First-principles data

r2SCAN+D3(BJ) gives La₄Se₃SCl₄ [Pm, no. 6] (+2.4% equibiaxial strain in (001), other strain components zero) a mean electronic relative permittivity of 5.982 and a long-wavelength refractive index (mean over directions) of 2.446.
DFT-PBEsol gives FeTe [P6₃/mmc, no. 194] a density of states within about 0.4 eV of the Fermi level of 0.904 states/eV per atom, a spin polarisation near the Fermi level of -19.59 %, a highest zone-centre vibration of the computed cell of 232.0 cm⁻¹ and a largest spin moment on one atom of 1.525 μB. Experimentally, FeTe (P4/nmm) has an ordered moment of 2.3 μB (for Fe, approximate).
DFT (LDA) gives Ga₃InP₃Sb [R3m, no. 160] (remark: doubtful: it includes the strain energy of another functional's geometry) a formation energy of -0.22 eV per atom.
DFT-r2SCAN predicts that InN [F-43m] (+1.6% biaxial strain in the (001) plane, other dimensions held) (remark: without LO-TO splitting) has a highest zone-center phonon of 437 cm⁻¹. Measurements on InN (F-43m) find a highest zone-centre phonon of 457 cm⁻¹ (film, Raman scattering).
DFT-r2SCAN gives CoPtSi₂ [P2₁, no. 4] a mean distance from the Pt site to its 13 nearest neighbours of 2.696 Å.
DFT-PBEsol predicts that PtTa₇ [I4/mmm, no. 139] (-0.5% axial strain in the [100] direction) has a calculated band gap of 0.00 eV.
vdW-DF3-opt1 gives Ag₃PS₄ [Pmn2₁, no. 31] (+1% biaxial strain parallel to (001)) a calculated smallest direct gap of 0.920 eV. In experiments on unstrained Ag3PS4 (Pmn21), the band gap is 2.43 eV (powder, diffuse reflectance).
DFT-PBEsol gives Mn₃MgSeTe₃ [C2, no. 5] a magnetic moment of 0.00 μB per atom.
r2SCAN+rVV10 predicts that orthorhombic SiSe₂ [Ibam, no. 72] has a volume of 27.9 Å³ per atom. Experiment gives SiSe2 (Ibam) a volume of 28.28 Å³/atom (diffraction).
DFT-r2SCAN predicts that MoPt2-type Pt₂V (-1% biaxial strain parallel to (001)) has a density of states within about 0.2 eV of the Fermi level of 0.623 states/eV per atom, a mean Fermi velocity of 5.090 10⁵ m/s, an energy relative to the unstrained cell of 4.312 meV/atom and a mean in-plane stress, positive in tension of -4.911 GPa.
DFT-PBEsol predicts that HfScN₂ [R3̄m, no. 166] has a phonon-limited resistivity at 300 K of 9.9 μΩ cm.
DFT-r2SCAN gives Ti2Mo2C3 [C2/m] (+2.25% biaxial strain in the (001) plane) a volume of 11.7 Å³ per atom.
PET-OMAD-S (machine-learned potential) gives Ag₄CaSb₂ [R3̄m, no. 166] a formation energy of -0.29 eV per atom.
r2SCAN+D3(BJ)-ATM predicts that AlGa₃P₂As₂ [P3m1, no. 156] (+2.4% axial strain in the [11̄00] direction) (remark: doubtful) has a mean electronic relative permittivity of 9.588 and a long-wavelength refractive index (mean over directions) of 3.096.
DFT-r2SCAN gives Pb₃ZrSr₄O₁₂ [P1̄, no. 2] (+0.8% biaxial strain parallel to (010)) a lowest optical phonon at the zone centre (negative if imaginary) of 73.52 cm⁻¹, a mean electronic relative permittivity of 5.106 and a long-wavelength refractive index (mean over directions) of 2.260.
r2SCAN+D3(BJ) predicts that W₂S₃Te [P3m1, no. 156] (-2% axial strain in the [112̄0] direction) has a lattice constant a of 3.244 Å, a lattice constant c of 12.88 Å, a density of 8.474 g/cm³, a mean distance to the nearest neighbour of 2.453 Å, a shortest distance from S to its first shell of neighbours of 2.395 Å and a longest distance from S to its first shell of neighbours of 2.430 Å.
HISS predicts that C₃Si₂ [Imm2, no. 44] has a density of states within about 0.2 eV of the Fermi level of 0.111 states/eV per atom.
MACE-MPA-0 (machine-learned potential) predicts that NiNbBaAs₂ [I4̄m2, no. 119] has a shear modulus (Hill average) of 33.45 GPa, a Young's modulus (Hill average) of 88.39 GPa, an elastic constant C11 of 121.4 GPa, an elastic constant C12 of 55.80 GPa, an elastic constant C13 of 64.62 GPa and an elastic constant C33 of 129.9 GPa.
DFT-PBEsol predicts that MgSnSe2 [P-3m1] has a density of 5.238 g/cm³, a mean distance to the nearest neighbour of 2.824 Å, a lattice constant a of 4.007 Å, a lattice constant c of 6.863 Å and a mean distance from the Sn site to its 6 nearest neighbours of 3.007 Å.
DFT-HSE06 gives Al₂PtCo [Pmc2₁, no. 26] (fixed CoCuAl₂ cell) a calculated band gap of 0.00 eV.
DFT-r2SCAN predicts that Al₆GaBN₈ [P4̄m2, no. 115] (-1% biaxial strain parallel to (001)) has a lowest optical phonon at the zone centre (negative if imaginary) of 195.0 cm⁻¹, a mean lattice thermal conductivity at 300 K of 70.49 W/(m K), a lattice thermal conductivity across the c axis at 300 K of 70.65 W/(m K), a lattice thermal conductivity along the c axis at 300 K of 70.17 W/(m K) and a mean lattice thermal conductivity at 300 K with a single isotope of each element of 72.55 W/(m K).
DFT-r2SCAN predicts that Tl7InS4 [P3m1] has a calculated band gap of 0.50 eV.
PET-MAD-S 1.6+D3(BJ) (machine-learned potential) predicts that Al₂Mg₂S₂Se₃ [P3̄m1, no. 164] has a shear modulus (Hill average) of 24.29 GPa, a Young's modulus (Hill average) of 61.43 GPa, an elastic constant C11 of 107.6 GPa, an elastic constant C12 of 35.59 GPa, an elastic constant C13 of 17.27 GPa and an elastic constant C33 of 59.12 GPa.
DFT-r2SCAN predicts that SnAg₅ [R32, no. 155] has a volume of 18.2 Å³ per atom.
DFT-r2SCAN gives SnCd₄GeO₈ [C2/m, no. 12] a formation energy of -1.49 eV per atom.
DFT-r2SCAN gives Ta2GeSi3 [Cm] a volume of 14.9 Å³ per atom.
DFT-r2SCAN gives Sc2SbAsO6 [R3m] a lowest optical phonon at the zone centre (negative if imaginary) of 75.98 cm⁻¹.
DFT-HSE06 predicts that HfRhPtAu [Pmmm] has a calculated band gap of 0.00 eV.
PBEsol+DMFT gives InTiSc [Cmcm, no. 63] a largest lasting moment of a d shell in the paramagnet of 1.208 μB and a largest instantaneous moment of a d shell of 1.939 μB.
mBJ gives Na2ZnO2 [I4/mmm] (remark: doubtful) a hole mass (harmonic mean over directions) of 2.671 m_e.
DFT (LDA) predicts that PdKRbBr₄ [Pmmm, no. 47] has a formation energy of -1.42 eV per atom.
DFT (LDA) predicts that CsLiCu2Br4 [I222] has a calculated band gap of 2.21 eV.